Simulation summary

[LDA] Hf5S2Se6Te2 (P3m1): theoretical electronic band gap = 0.00 eV
[HSE06] Au2CuAgIn4Te8 (Amm2), +2% equibiaxial strain in (001): theoretical electronic band gap = 0.23 eV
[LDA] MoAu5 (Cmmm) (remark: not the ground state): theoretical electronic band gap = 0.00 eV
[DD-RSH-CAM] NaBiS2 (R3m): theoretical electronic band gap = 2.00 eV [measured: NaBiS2 (alloy, Fm-3m): band gap 1.4 eV (nanostructure, optical absorption)]